Computed values

According to DFT-r2SCAN, La2Y2PSbBi2 (P2/m) has a shortest distance from La to its first shell of neighbours of 3.039 Å and a longest distance from La to its first shell of neighbours of 3.267 Å.
At the DFT-PBEsol level, MoRhAg (Imm2) (remark: without LO-TO splitting) shows a highest zone-center phonon of 231 cm⁻¹.
At the DFT (LDA) level, NiS2 (nickel disulfide) (Pnnm) shows a lowest optical phonon at the zone centre (negative if imaginary) of 118.9 cm⁻¹.
According to vdW-DF-cx, SrPdAg4 (P-6m2) has a density of states within about 0.2 eV of the Fermi level of 0.275 states/eV per atom.
At the DFT-r2SCAN level, Pd2CuIn (P4/mmm) shows a density of states within about 0.2 eV of the Fermi level of 0.214 states/eV per atom, a mean Fermi velocity of 6.696 10⁵ m/s, a Drude plasma energy (mean over directions) of 5.039 eV, a Drude plasma energy (in the basal plane) of 4.408 eV, a Drude plasma energy (along c) of 6.108 eV and a resistivity times mean free path, ρλ (mean over directions) of 17.29 10⁻¹⁶ Ω m².
According to DFT-HSE06, Mg4IrPtIn2 (P-6m2) (remark: doubtful: it includes the strain energy of another functional's geometry) has a formation energy of -0.5 eV per atom.
According to PET-OMat-S (machine-learned potential), Al3GaN2As2 (Cmm2) has a volume of 16 Å³ per atom.
According to DFT-HSE06, Cs2SnSe3 (Cmcm) has a volume of 39 Å³ per atom. Experiment gives Cs2SnSe3 (C2/m) a volume of 41.20 Å³/atom (diffraction).
According to DFT-PBEsol, CaAgCl3 (P-31m) (remark: without LO-TO splitting) has a highest zone-center phonon of 242 cm⁻¹.
According to rSCAN, HfSn3S3Se5 (P3m1) (remark: doubtful: it includes the strain energy of another functional's geometry) has a formation energy of -0.7 eV per atom.
According to N12, CsB2NbO6 (R-3m) has a bulk modulus of 59 GPa.
According to DFT-PBEsol, HgGa2S2Se2 (C2) has a volume of 24 Å³ per atom.
According to DFT-HSE06, ScZrCo4 (F-43m) has a calculated band gap of 0.0 eV.
According to WC, Be3ZnS2Se2 (R3m) (remark: doubtful: it includes the strain energy of another functional's geometry) has a formation energy of -0.9 eV per atom.
At the DFT-PBEsol level, Al3GaS4Se2 (Cm) shows a shear modulus (Hill average) of 19.48 GPa, a Young's modulus (Hill average) of 47.70 GPa, a Poisson's ratio (Hill average) of 0.224, a longitudinal speed of sound in a polycrystal of 4.265 km/s and a transverse speed of sound in a polycrystal of 2.543 km/s.
According to DFT (LDA), N (nitrogen) (P63/mmc) (+3% uniaxial strain along [11-20]) has a volume of 18 Å³ per atom.
At the DFT-PBEsol level, SrBi2Se6 (P-31m) shows a volume of 31 Å³ per atom.
At the WC level, Sr2Cu2InSi (P4mm) shows a density of states within about 0.2 eV of the Fermi level of 0.522 states/eV per atom.
According to PBEsol+U, GdScO2 (R-3m) (at 12 GPa) has a magnetic moment of 1.8 μB per atom.
At the optB88-vdW level, TiTa2Mo (Fm-3m) (on the lattice of TiV2Mo) shows a density of states within about 0.2 eV of the Fermi level of 1.221 states/eV per atom and a mean Fermi velocity of 5.396 10⁵ m/s.
According to r2SCAN0, Na2LaBiTeS3 (Pm) (+1% uniaxial strain along [001]) has a calculated band gap of 3.3 eV.
According to DFT (LDA), CeFeGe3 (I4mm) has a volume of 17 Å³ per atom.
At the DFT-HSE06 level, B4As3P (Cm) shows a calculated band gap of 1.8 eV.
At the DD-r2SCANH level, RbIrS2 (R3m) (on the lattice of CsIrS2) shows a calculated band gap of 2.2 eV.
According to TM, Li2AgAuSnS4 (I222) has a formation energy of -0.5 eV per atom.
According to DD-r2SCANH, CaHgO2 (R-3m) has a calculated smallest direct gap of 5.279 eV.
According to DFT-r2SCAN, chalcopyrite copper gallium selenide (I-42d) (+1% biaxial strain in the (100) plane) has a lowest optical phonon at the zone centre (negative if imaginary) of 66.11 cm⁻¹.
According to DFT-r2SCAN, Ca2SrWO6 (C2/m) has a mean electronic relative permittivity of 3.955 and a long-wavelength refractive index (mean over directions) of 1.989.
According to r2SCAN+rVV10, CuSe (copper monoselenide) (C2/m) has a volume of 17 Å³ per atom. Experiment gives CuSe (P63/mmc) a volume of 19.31 Å³/atom (diffraction).
According to DFT-HSE06, Zr2RuIn (P4/mmm) (at 8 GPa) has a lowest optical phonon at the zone centre (negative if imaginary) of 79.02 cm⁻¹.
According to DFT-PBEsol, Zn5S3SeTe (R3m) has a formation energy of -0.7 eV per atom.
According to r2SCAN0, 3R-MoSe2 (R3m) has a calculated smallest direct gap of 2.658 eV. As measured, MoSe2 (P63/mmc) has a smallest direct gap of 1.57 eV (300 K, A exciton transition energy, exciton binding not added).